Computed values

beta-MoSi2 (P6222) by PET-OMAD-S (machine-learned potential) (remark: without LO-TO splitting) -> highest zone-center phonon frequency 403 cm⁻¹ [expt.: MoSi2 (I4/mmm): highest zone-centre phonon = 440 cm⁻¹ (Raman scattering)]
CdSe (R3m), on the lattice of CdS by r2SCAN meta-GGA (remark: without LO-TO splitting) -> highest zone-center phonon frequency 231 cm⁻¹
RbLiTiF6 (P312) by DFT (PBEsol) (remark: without LO-TO splitting) -> highest zone-center phonon frequency 598 cm⁻¹
Ag2CdGeTe2Se2 (C2) by PET-OMAD-S (machine-learned potential) (remark: without LO-TO splitting) -> highest zone-center phonon frequency 247 cm⁻¹
chalcopyrite Ga0.5Al0.5N, -2.25% biaxial strain in the (001) plane by r2SCAN meta-GGA (remark: without LO-TO splitting) -> highest zone-center phonon frequency 753 cm⁻¹
SiC (Cmmm) by PBEsol+D3(BJ) (remark: doubtful: the k-mesh, or the interpolation on it, may be too coarse; without LO-TO splitting) -> highest zone-center phonon frequency 1451 cm⁻¹ [expt.: SiC (3-layer polytype, F-43m): highest zone-centre phonon = 795 cm⁻¹ (Raman)]
MnNi2Al (Fm-3m) by HISS (remark: doubtful; without LO-TO splitting) -> highest zone-center phonon frequency 309 cm⁻¹
NiAu (P4/nmm), at 8 GPa by r2SCAN meta-GGA (remark: without LO-TO splitting) -> highest zone-center phonon frequency 261 cm⁻¹